First-principles data

Crystal  Symmetry  Method  Remark  Volume per atom [A^3/atom]  experiment
B3C6PN2  P1  r2SCAN  -  7  -
Sr2Cu3O5  Immm  RPBE  -  13  -
TiBrCl  P4/nmm, No. 129  SevenNet-l3i5 (machine-learned potential)  -  23  -
trigonal Cs3Sb2Br9  P-3m1  SevenNet-l3i5 (machine-learned potential)  -  41  volume = 37.80 Å³/atom (diffraction)
InBr3  C2/m, No. 12  PET-OMat-S+D3(BJ) (machine-learned potential)  -  31  volume = 30.33 Å³/atom (diffraction)
PtNi3Co2Fe2  I4mm, No. 107  PET-OMat-S (machine-learned potential)  -  12  -
Sm2O2Te  I4/mmm, No. 139  PET-OMat-S (machine-learned potential)  -  21  volume = 20.23 Å³/atom (diffraction)
chalcopyrite CuBS2  -  PET-OMAD-S (machine-learned potential)  -  14  -
AlIn2Sb3  I-4m2, No. 119  MACE-MPA-0 (machine-learned potential)  -  34  -
BaSr2Sc2S6  I4mm  PET-MAD-S 1.6 (machine-learned potential)  -  26  -
Al4MoTi  C2/m, No. 12  EAM (force field)  doubtful: it relaxed to a cell whose proportions differ from the given one's by over 8%  17  -
ordered Ba0.5Sr1.5S3  Imm2, No. 44  r2SCAN  -  26  -
SnSi2N4  Pm, No. 6  PBEsol  -  12  -
In3ScO6  Cm, No. 8  SCAN  -  13  -
Ga4Eu  I4/mmm, No. 139  PET-OMat-S (machine-learned potential)  -  21  volume = 20.94 Å³/atom (diffraction)
LuGdO3  Pnma, No. 62  PBE  -  14  -